La2ZrS5 (Pnma); revPBE+D3; volume: 20.9 Å³ per atom [experiment: volume 21.71 Å³/atom (100 K, diffraction)]
cubic Sn$_{2}$Ir (Fm$\bar{3}$m, no. 225); MACE-MPA-0 (a learned potential that was trained on PBE), at its own relaxed structure and not DFT's; volume: 21.8 Å³ per atom [experiment: volume 21.22 Å³/atom (diffraction)]
orthorhombic Cu$_{2}$Cs$_{3}$I$_{5}$ (Pnma, no. 62); revTPSS (remark: it relaxed far from the starting structure); volume: 43.8 Å³ per atom [experiment: volume 42.61 Å³/atom (diffraction)]
monoclinic Cu$_{2}$PbO$_{2}$ (C2/c, no. 15); r2SCAN0; volume: 15.1 Å³ per atom [experiment: volume 15.08 Å³/atom (diffraction)]